Simulation summary

* RhRu₃La₂Si₂P₂ (C2): PBEsol+DMFT largest lasting moment of a d shell in the paramagnet 0.038 μB, largest instantaneous moment of a d shell 1.447 μB, mass enhancement of the quasiparticles 1.061
* V₂Ti₃ZrC₆(100) (C2/m), 13.7 Å slab: DFT-r2SCAN density of states within about 0.2 eV of the Fermi level 0.387 states/eV per atom
* SnCdPb₆S₈ (P2/m), neutral S vacancy (V_{S}) (next to 1 Cd and 5 Pb), relative to the pure elements, supercell of 32 atoms: r2SCAN+SOC (remark: doubtful: it includes the strain energy of another functional's geometry) formation energy 2.2 eV
* VW2Pd12 (I4/m): PET-OMat-S (machine-learned potential) elastic Debye temperature 325.7 K
* TiMg(101) (P4/nmm), 13.7 Å slab: DFT-HSE06 density of states within about 0.2 eV of the Fermi level 0.361 states/eV per atom
* Ga₂HgTe₂Se₂ (P1): PET-OMAD-S (machine-learned potential) formation energy -0.4 eV/atom
* RhMg₂Ca (Pnma), neutral Ca vacancy (V_{Ca}), cell size N_atoms = 32: AM05 density of states within about 0.4 eV of the Fermi level 0.469 states/eV per atom
* C54 TiSi₂, Ca substituting for Ti (Ca_{Ti}), 1 out of 12: DFT-PBEsol substitution energy 3.5 eV
* V₂Ta Laves phase (Fd3̄m), Ti substituting for vanadium (Ti_{V}), 1 out of 16: DFT-HSE06 density of states within about 0.4 eV of the Fermi level 1.062 states/eV per atom
* MnSbSe₂Br(001) (Pnma), 12.7 Å slab: DFT-HSE06 (remark: not the ground state) mean distance to the nearest neighbour 2.604 Å, distance between the film's outermost nuclei 11.34 Å, shortest distance between two atoms 2.495 Å
* Bi₂RhY (P4/nmm), neutral Y vacancy (V_{Y}), cell size N_atoms = 32: r2SCAN+SOC density of states within about 0.4 eV of the Fermi level 0.650 states/eV per atom
* Al₅Cu₂Ni₂Ru, (110) surface slab, about 8 Å thick, orientation given in the ordered crystal's axes, with platinum in place of the outermost aluminum: DFT-r2SCAN work function 5.0 eV
* La2MoO6 (P21/c), neutral Mo vacancy, 36-atom cell: r2SCAN0 calculated widest gap near the Fermi level 3.386 eV, calculated gap between filled and empty levels 3.386 eV, net spin moment of the cell 6 μB, largest spin moment on one atom 0.952 μB; vs experimental value: undoped La2MoO6 (I-42m): band gap 3.65 eV (powder, absorption edge from reflection spectrum)
* In2Ga2Al3As7 (Cm): DFT-PBEsol calculated widest gap near the Fermi level 0.680 eV, calculated gap between filled and empty levels 0.680 eV
* Ga₂Ru(001) (Fddd), 8.7 Å slab: DFT (LDA) (remark: doubtful: it includes the strain energy of another functional's geometry) surface energy 2.1 J/m2
* Sn8Ge7Si (P1), Pb substituting for Sn (site 3 of 8), 1 in 16: SevenNet-l3i5 (machine-learned potential) substitution energy 0.5 eV
* CsRbAuCl (R3m), K substituting for Rb, 1 in 7: DD-RSH-CAM calculated widest gap near the Fermi level 4.466 eV, calculated gap between filled and empty levels 4.466 eV
* InNi₂Mg (P4/mmm), neutral Mg-on-Ni antisite defect (Mg_{Ni}), cell size N_atoms = 32: AM05 density of states within about 0.4 eV of the Fermi level 0.518 states/eV per atom
* Mg4ZrAg5 (P4/mmm), (110) surface, 6.8 Å film: DFT-HSE06 (remark: doubtful) density of states within about 0.2 eV of the Fermi level 0.418 states/eV per atom
* Au₅PdCa₆(010) (Cmmm), 15.1 Å slab: r2SCAN+SOC work function 2.9 eV
* Cu₂Nb (P6₃/mmc), neutral Cu-on-Nb antisite defect (Cu_{Nb}), cell size N_atoms = 36: OFR2 density of states within about 0.4 eV of the Fermi level 1.015 states/eV per atom
* AlIn₅P₂As₄ (P3m1), Ti substituting for In (Ti_{In}) (site 2 of 5), 5% Ti doping: PBEsol+DMFT largest lasting moment of a d shell in the paramagnet 0.867 μB, largest instantaneous moment of a d shell 1.649 μB
* PbLaSbO₆(112̄0) (P312), 10.9 Å slab: DFT-HSE06 calculated band gap 3.3 eV
* PtAgGa2 (Pmc21): DFT-PBEsol bulk modulus 115 GPa
* Sc5Sn2Sb (I4/mcm), neutral Sc vacancy (11-fold site), 32-atom cell, from the pure elements: DFT-HSE06 (remark: doubtful: it includes the strain energy of another functional's geometry) formation energy 1.5 eV
* AlNiCoRu, (100) surface slab, thickness ≈ 7 Å, Ir substituted for the outermost Al: DFT-HSE06 (remark: doubtful) work function 4.7 eV
* TaN (P-62m), Ir substituting for Ta (6-fold site), 1 in 18: TASK density of states within about 0.4 eV of the Fermi level 0.124 states/eV per atom
* Fe2Co2PtNi3 (Pmm2), neutral Fe vacancy (next to 2 Co, 6 Ni and 4 Pt), 32-atom cell, from the pure elements: DFT-r2SCAN formation energy 1.9 eV
* CuAu₅(110) (P4/mmm), 6.1 Å slab: HISS (remark: doubtful: it includes the strain energy of another functional's geometry) surface energy 1.1 J/m2
* Ga₅InTeSe₅, neutral In-on-Ga antisite defect (In_{Ga}) (site 1 of 5) in a sheet, cell size N_atoms = 36: HISS calculated widest gap near the Fermi level 2.749 eV, calculated gap between filled and empty levels 2.749 eV
* CoCu3Sn6 (P21/c), (001) surface, 9.1 Å film: PET-OMat-S (machine-learned potential) surface energy 0.7 J/m2
* RhMg₂ (Cmcm), neutral N interstitial (Nᵢ), cell size N_atoms = 36: DFT-PBEsol density of states within about 0.4 eV of the Fermi level 0.304 states/eV per atom